Compound	Symmetry	Case	Functional	Volume [Å³/atom]	experiment
BaCrSb<sub>2</sub>	I4/mmm	uniaxially strained by +0.75% along [001]	PET-OMat-S (machine-learned potential)	31.3	-
Co<sub>3</sub>NiSi<sub>8</sub>	Cmmm	at a pressure of 8 GPa	GFN1-xTB (tight binding)	13.2	-
TiNbRu<sub>4</sub>Al<sub>2</sub>	R-3m	biaxially strained by +0.5% in the (0001) plane	DFT (PBE)	14.5	-
PtAgCu<sub>4</sub>	Cm	-	PET-OMat-S (machine-learned potential)	13.5	-
Sc2Ti2O7	C2/m	+1.5% biaxial strain in the (010) plane	r2SCAN meta-GGA	13.3	-
cubic perovskite CsCaBr3	Pm-3m	-	LAK	37.1	-
GeSi<sub>14</sub>C	P3m1	uniaxially strained by +0.8% along [11-20]	PET-OMat-S (machine-learned potential)	19.4	-
Zr<sub>2</sub>Ni	I4/mcm	biaxially strained by -2.4% in the (001) plane	PET-OMat-S (machine-learned potential)	18.1	unstrained Zr2Ni (I4/mcm): volume 18.47 Å³/atom (diffraction)
Ba<sub>2</sub>SnTiO<sub>6</sub>	Pmm2	-	r2SCAN meta-GGA	13.6	-
SnGeSi<sub>2</sub>O<sub>8</sub>	P1	biaxially strained by +3% in the (001) plane	r2SCAN meta-GGA	17.5	-
Ag<sub>5</sub>CuSn<sub>2</sub>	Pmm2	-	SevenNet-l3i5 (machine-learned potential)	18.7	-
NbCo<sub>2</sub>Cu	P3m1	-	DFT (PBEsol)	12.6	-
Ni3Tl2S2	R-3m	+1.5% biaxial strain in the (10-10) plane	PET-OMAD-S (machine-learned potential)	16.9	-
ordered In<sub>0.4</sub>Al<sub>0.6</sub>P	Imm2	-	DFT (PBEsol)	22.3	-
YNiC<sub>2</sub>	Amm2	-	DFT-LDA	11.5	-
Ta<sub>2</sub>Nb<sub>3</sub>C<sub>2</sub>N<sub>3</sub>	Amm2	biaxially strained by +2% in the (001) plane	DFT-LDA	11.0	-
Cs<sub>2</sub>HgGeBr<sub>6</sub>	P4/mmm	-	PET-MAD-S 1.6 (machine-learned potential)	34.6	-
Mn<sub>3</sub>InC	Pm-3m	-	DFT (PBEsol)	11.5	-
ordered W<sub>0.5</sub>Mo<sub>0.5</sub>O<sub>3</sub>	P4/n	biaxially strained by +1.5% in the (001) plane	SevenNet-l3i5 (machine-learned potential)	14.7	-
Cr<sub>3</sub>ZrCN<sub>3</sub>	P3m1	-	PET-OMat-S (machine-learned potential)	9.3	-
CsHgBr<sub>3</sub>	Pm-3m	at a pressure of 0.5 GPa	DFT (PBE)	35.9	CsHgBr3 (Pm-3m) at ambient pressure: volume 38.42 Å³/atom (diffraction)
YSc<sub>2</sub>GaN<sub>4</sub>	C2/m	-	DFT (PBEsol)	11.7	-
tetragonal perovskite PbTiO<sub>3</sub>	-	uniaxially strained by +0.8% along [001]	PET-OMat-S (machine-learned potential)	14.1	unstrained PbTiO3 (P4mm): volume 12.68 Å³/atom (298 K, diffraction)
Cd2SeTe	P3m1	-3% uniaxial strain along [1-100]	AM05	31.3	-
Mo<sub>3</sub>RuNi<sub>2</sub>Si<sub>3</sub>	P3m1	-	PET-OMat-S (machine-learned potential)	15.2	-
Ag<sub>2</sub>FBr	Amm2	at a pressure of 4 GPa	AM05	17.5	-
fcc Ni	-	in the ferromagnetic phase	DFT (PBE)	10.9	Ni (Fm-3m): volume 10.94 Å³/atom (293 K, diffraction)
Ag<sub>2</sub>Ni<sub>3</sub>Sn<sub>2</sub>	C2/m	biaxially strained by -3.6% in the (001) plane	DFT (PBEsol)	16.3	-
Hf<sub>6</sub>CN<sub>5</sub>	P-3m1	uniaxially strained by +0.5% along [1-100]	PET-OMat-S (machine-learned potential)	11.8	-
NaCl-type LuS	-	-	PET-OMat-S (machine-learned potential)	19.4	volume 18.85 Å³/atom (diffraction)
CaMgF<sub>4</sub>	Pmn2<sub>1</sub>	-	PET-MAD-S 1.6 (machine-learned potential)	11.1	-
zincblende BeSe	F-43m	-	DFT (PBEsol)	16.9	-